altaite (lead(II) telluride), temperature: 300; DFT-PBEsol; c-axis lattice thermal conductivity at 300 K (BTE, PBEsol): 2.43 W/(m·K); vs observed: thermal conductivity = 2.5 W/(m K) (300 K)
ordered In0.5Al0.5O (space group #122); DFT-HSE06; formation energy per atom: -2.1 eV atom⁻¹